First-principles data

When radium chromium oxide (RaCrO4) (I41/a) is calculated with DFT (r2SCAN), the volume is 16.6 Å³ per atom.
We ran DFT (r2SCAN) on barium copper nitride (BaCuN) (C2/c) and found that its volume is 20.6 Å³ per atom. In the lab, BaCuN (C2/c) shows a volume of 20.67 Å³/atom (diffraction).
When LaMg4Ir intermetallic (P-62m) is calculated with DFT (r2SCAN), the volume is 22.9 Å³ per atom.
We ran DFT (r2SCAN) on Li4PdSn intermetallic (P3m1) and found that its volume is 16.5 Å³ per atom.
We ran r²SCAN+rVV10 on Sc2AsS (R-3m) and found that its volume is 18.9 Å³ per atom.
We ran r²SCANh on Cd8Sn4Ge4AsP15 (P1) and found that its volume is 24.0 Å³ per atom.
We ran r²SCAN+rVV10 on Hf3Sn intermetallic (P42/n) and found that its volume is 22.3 Å³ per atom.
We ran r²SCAN+rVV10 on potassium aluminum telluride (KAlTe2) (I4/mcm) and found that its volume is 31.7 Å³ per atom.